Simulation summary

According to DFT-PBEsol, titanium platinum silicide (TiPtSi₂) (space group Pmmm, #47) has a wavenumber of the lowest-lying optical phonon at the Brillouin zone centre (negative if imaginary) of 51.47 cm^-1.

At the PET-OMAD-S (machine-learned potential) level, Pb₄SSeTe₂ (space group R3m, #160) shows a C11 of 42.76 GPa, a C12 of 40.31 GPa, a C13 of 3.26 GPa, a C33 of 28.81 GPa and a C44 of 8.24 GPa.

At the PET-OMat-S (machine-learned potential) level, the Mn-Co-Pt compound MnCoPt₆ (space group P4/mmm, #123) shows a C44 of 97.85 GPa, a Poisson's ratio (Voigt–Reuss–Hill average) of 0.335, a polycrystalline longitudinal sound velocity of 4.107 km s⁻¹, a speed of sound (shear waves, polycrystal) of 2.044 km s⁻¹ and a Debye temperature from elastic constants of 277.5 K.

According to DFT-PBEsol, the Ti-Zn-Sn compound Ti₆ZnSn (space group P6̄m2, #187) (remark: doubtful) has a C44 of 47.86 GPa, a Poisson's ratio (Voigt–Reuss–Hill average) of 0.318, a polycrystalline longitudinal sound velocity of 5.681 km s⁻¹, a speed of sound (shear waves, polycrystal) of 2.934 km s⁻¹ and a Debye temperature from elastic constants of 383.9 K.

At the DFT-HSE06 level, KSbCrO3 (space group Imm2) shows a largest on-site spin moment of 2.535 μB.

According to MACE-MPA-0 (machine-learned potential), InGaAl2Se6 (space group R3) has a wavenumber of the lowest-lying optical phonon at the Brillouin zone centre (negative if imaginary) of 39.95 cm^-1.

According to DFT-PBEsol, AlCl2 (space group Pnna) has a theoretical energy gap of 3.18 eV.

According to rev-vdW-DF2, WVS₂Se₂ (space group P3m1, #156) (+2.4% biaxial strain in the (0001) plane) has a total magnetic moment per atom of 0.13 μB/atom.

According to WC+SOC, Ta4Ge3 (space group C2/m) has an average DOS within approximately ±0.2 eV of the Fermi level of 0.648 states/eV per atom.

At the PET-OMat-S (machine-learned potential) level, tetragonal WSi2 (space group I4/mmm) (remark: without LO-TO splitting) shows a top zone-centre optical mode of 433 cm^-1. In the lab, WSi2 (I4/mmm) shows a highest zone-centre phonon of 450 cm⁻¹ (film, Raman scattering).

At the DFT-HSE06 level, an ultrathin sheet of germanium(II) sulfide shows a CBM depth below vacuum of 2.93 eV.

At the DFT-HSE06 level, iron vanadium oxide (FeVO₃) (space group R3c, #161) shows a largest on-site spin moment of 3.910 μB.